Benchmark for AlB2-type WB2 (P6/mmm)

Volume. In the lab it is 8.03 Å³/atom (diffraction). Calculations give 8.838 Å³/atom with optB86b-vdW, 8.737 Å³/atom with PET-MAD-S 1.6 (machine-learned potential), 8.682 Å³/atom with GGA-PBEsol, 8.918 Å³/atom with SevenNet-l3i5 (machine-learned potential), 8.73 Å³/atom with MS2, 8.86 Å³/atom with GGA-PBE, 8.537 Å³/atom with LDA, 8.725 Å³/atom with revTPSS, 8.707 Å³/atom with r²SCAN+rVV10, 8.75 Å³/atom with r²SCAN, 8.764 Å³/atom with OFR2, 8.825 Å³/atom with N12, 8.69 Å³/atom with r²SCAN+D3(BJ)-ATM+SOC and 8.676 Å³/atom with HSE.

Lattice constant a. Measurements give 3.02 Å (diffraction). Calculations give 3.021 Å with GGA-PBE, 3.013 Å with GGA-PBEsol and 3.006 Å with r²SCAN.

Lattice constant c. Measurements give 3.05 Å (AlB2 type). Calculations give 3.317 Å with GGA-PBEsol, 3.354 Å with r²SCAN and 3.361 Å with GGA-PBE.